[PET-OMAD-S (machine-learned potential)] WTiO4 [Cmmm]: volume = 10.7 Å^3/atom
[EAM (force field)] monoclinic Mo₃W [P2/m, no. 10], uniaxial strain ∥ [001]: +2.4%: total energy per atom referenced to zero strain = 9.547 meV atom⁻¹, uniaxial stress (+ tensile, − compressive) = 8.015 GPa
[DFT (PBEsol)] ZrSiO4 [Cmmm]: Hill-averaged shear modulus GH = 126.9 GPa, Young's modulus E in the Hill approximation = 325.2 GPa; vs measured: ZrSiO4 (zircon, I41/amd): shear modulus 98.5 GPa (293 K, resonant ultrasound spectroscopy), Young's modulus 207 GPa (ceramic, 5-15% porosity)
[DFT (PBE)] In7PAs3Sb3 [Imm2]: d_max from As to its first coordination shell = 2.709 angstrom
[DFT (PBEsol)] cubic BiZrCaKO₆ [F-43m, no. 216], in the unit cell of KCaZrNbO₆ (remark: without LO-TO splitting): highest Γ-point phonon frequency = 888 cm⁻¹
[DFT (PBE)] trigonal In₂Au [P-3m1, no. 164]: electronic density of states near the Fermi level (within about 0.2 eV) = 0.400 states/eV per atom, mean magnitude of the group velocity on the Fermi surface = 10.75 10⁵ m/s
[hybrid DFT (HSE06)] BN [F-43m]: theoretical band gap = 5.79 eV; vs measured: band gap 6.4 eV (zincblende, 300 K)
[rSCAN] tetragonal Al₄Ni₃Ag [P4/mmm, no. 123] (remark: doubtful: it includes the strain energy of another functional's geometry): E_f = -0.52 eV per atom